Benchmark for CsCuPSe3 (P21/c)

### Band gap
| source | value | notes |
|---|---|---|
| hybrid DFT (HSE06) | 2.32 eV | calculated |
| r2SCAN+rVV10 | 1.55 eV | calculated |
| measured | 2.44 eV | powder, 295 K, diffuse reflectance |